We ran GGA-PBE on spinel cobalt(II,III) oxide (-1.5% uniaxial deformation along [001]) (remark: doubtful) and found that its atomic volume is 9.2 Å3/atom. When unstrained Co3O4 (Fd-3m) is measured, the volume is 9.43 Å³/atom (301 K, diffraction). We ran PBE+D3 on Ca$_{2}$SnO$_{4}$ (calcium orthostannate) (Pbam) (-1.5% uniaxial deformation along [001]) and found that its atomic volume is 13.3 Å3/atom. In experiments on unstrained Ca2SnO4 (Pbam), the volume is 13.02 Å³/atom (diffraction). When PtNiSi2 (Pmn21) (+1.2% uniaxial strain along [100]) is calculated with GGA-PBEsol, the atomic volume is 13.5 Å3/atom. When BaSnZr2O6 (I-42m) is calculated with GGA-PBE, the atomic volume is 14.6 Å3/atom. We ran PET-OMat-S (machine-learned potential) on WReO6 (P4/mmm) (started as P4/mmm) and found that its atomic volume is 14.0 Å3/atom. When hexagonal diamond silicon (P6$_{3}$/mmc) is calculated with GGA-PBE, the atomic volume is 20.4 Å3/atom. Experiment gives Si (Fd-3m) a volume of 20.02 Å³/atom (diffraction). When Ge$_{3}$LaRh (I4mm) (ε$_{biax}$ = +2% in the (001) plane) is calculated with PET-OMAD-S (machine-learned potential), the atomic volume is 19.7 Å3/atom. When W$_{2}$N (ditungsten nitride) (P-31m) (ε$_{biax}$ = -1% in the (0001) plane) is calculated with optB88-vdW, the atomic volume is 12.5 Å3/atom.